Calculated properties

When tetragonal BaTl2Te4 (P4/nbm, #125) is calculated with r²SCAN, the E_f is -0.72 eV/atom.
We ran r²SCAN on Th2Ru2Sn (Cmmm) (no spin) and found that its ρ is 11.12 g cm⁻³, its E_coh per atom is 6.16 eV/atom and its density of states at the Fermi level is 0.541 per eV per atom.
We ran GGA-PBE on orthorhombic SmTeI (Pmmn, #59) and found that its ρ is 4.88 g cm⁻³ and its ΔE vs. competing phases is 5 meV/atom.
We ran an optimally tuned hybrid with spin-orbit coupling on cubic MgI2 (Fd-3m, #227) and found that its computed energy band gap is 5.03 eV.
When monoclinic V4AlLiO6 (C2/m, #12) is calculated with r2SCAN+U, the ρ is 4.89 g cm⁻³ and the ΔE vs. competing phases is 43 meV/atom.
We ran r2SCAN+rVV10 on rhombohedral Ti2Te2S (R-3m, #166) and found that its volume is 22.1 Å³/atom.
We ran r²SCAN on monoclinic V6Ge2C (C2/m, #12) and found that its E_f is -0.41 eV/atom.
We ran G0W0@r2SCAN on LuOBr (P4/nmm) and found that its minimum direct gap from r²SCAN-based G₀W₀ is 6.55 eV and its offset of the smallest direct gap above the band gap in G0W0 starting from r2SCAN is 0.13 eV.
We ran GGA-PBE on cubic Zr4CuSe8 (F-43m, #216) and found that its net magnetization is 0.00 μB per atom.
We ran r²SCAN on monoclinic Au2Cs3N3 (C2/m, #12) and found that its volume is 30.0 Å³/atom.
When trigonal Mo2AlCsO8 (P-3m1, #164) is calculated with r2SCAN+U, the volume is 18.1 Å³/atom. Measurements on it find a volume of 17.87 Å³/atom (diffraction).
When K2NiF4-type Ca2SiO4 (I4/mmm, #139) is calculated with r²SCAN, the E_f is -3.17 eV/atom. When Ca2SiO4 (phase not stated) is measured, the formation enthalpy is -538 kcal/mol (298 K).
When scheelite-type MoBaO4 (I41/a, #88) is calculated with G0W0 with the Bethe-Salpeter equation (from r2SCAN), the computed optical gap E_opt from G_0W_0 plus the Bethe-Salpeter equation is 4.53 eV, the lowest G₀W₀-BSE excitation energy at Q = 0 is 4.53 eV and the computed excitonic binding energy entering the optical bandgap is 2.08 eV. As measured, MoBaO4 (I41/a) has an optical gap of 4.5 eV (scheelite, powder, ball-milled 5 h at 500 rpm, crystallite size 24 nm, UV-Vis absorption).
We ran r2SCAN+U on Yb2Ni2O7 (Fd-3m) (remark: the magnetic order is undecided) and found that its maximum local magnetic moment is 0.92 μ_B, its magnetization is 0.20 T and its energy change from FM to the most stable non-FM ordering is 2 meV per magnetic atom.
We ran r²SCAN on Li3Zn2Sn4 (P63/mmc) and found that its net magnetization is 0.00 μB per atom.
When SrAgBi2 (I4/mmm) is calculated with r2SCAN+rVV10, the ρ is 8.80 g cm⁻³, the ΔE vs. competing phases is 58 meV/atom, the E_coh per atom is 3.04 eV/atom and the density of states at the Fermi level is 0.56 per eV per atom.
We ran r²SCAN on HfNbNi6 (P-6m2) and found that its net magnetization is 0.00 μB per atom.
When orthorhombic CuAgLi2O2 (Fmmm, #69) is calculated with r²SCAN, the computed Eg (direct) is 1.82 eV.
When L10 PtNi (P4/mmm, #123) is calculated with r²SCAN, the B0 is 234 GPa.
When tetragonal Bi2O2Se (I4/mmm, #139) is calculated with HSE, the computed Eg (direct) is 2.19 eV.
When CsLiOs2O6 (P63/mmc) is calculated with r²SCAN, the computed energy band gap is 0.86 eV.
We ran GGA-PBE on cubic CaBa2Br6 (Fm-3m, #225) and found that its ρ is 4.35 g cm⁻³, its ΔE vs. competing phases is 203 meV/atom and its E_coh per atom is 3.55 eV/atom.
When tetragonal Mn3Na5N4 (P-42m, #111) is calculated with a learned potential, on a structure that the potential relaxed and DFT didn't, the MLIP-relaxed volume (no DFT relaxation) is 13.25 Å³/atom, the MLIP formation energy (MLIP-relaxed structure, no DFT relaxation) is -0.031 eV/atom and the energy relative to competing phases from a machine-learning potential, on a geometry optimized with the potential but not with DFT is 185 meV/atom.
We ran r2SCAN+rVV10 on monoclinic NbKI3 (C2/m, #12) and found that its computed Eg (direct) is 1.47 eV.
We ran HSE on orthorhombic AuRbSe2 (Pmmm, #47) and found that its volume is 32.8 Å³/atom.
We ran r²SCAN on cubic PtTlO3 (Fd-3m, #227) and found that its volume is 13.4 Å³/atom.
When monoclinic YCCl (C2/m, #12) is calculated with r2SCAN+rVV10, the ρ is 3.82 g cm⁻³, the E_coh per atom is 6.00 eV/atom and the density of states at the Fermi level is 0.238 per eV per atom.
When tetragonal Mn2KRbN2 (P4mm, #99) is calculated with r²SCAN, the volume is 26.2 Å³/atom.
We ran r²SCAN on Cu7O8 (P2/m) (remark: the magnetic order is undecided) and found that its maximum local magnetic moment is 0.62 μ_B, its magnetization is 0.16 T and its modulus of the electron spin polarization P(EF) is 34 %.
We ran r²SCAN on cubic Mn2PN4 (Fd-3m, #227) and found that its E_f is -0.52 eV/atom.
When monoclinic MgLi2SiSe4 (Pc, #7) is calculated with r2SCAN+rVV10, the net magnetization is 0.00 μB per atom.
We ran r²SCAN on monoclinic TaOsNa2O6 (P21/c, #14) and found that its ρ is 7.55 g cm⁻³, its ΔE vs. competing phases is 0 meV/atom and its E_coh per atom is 5.70 eV/atom.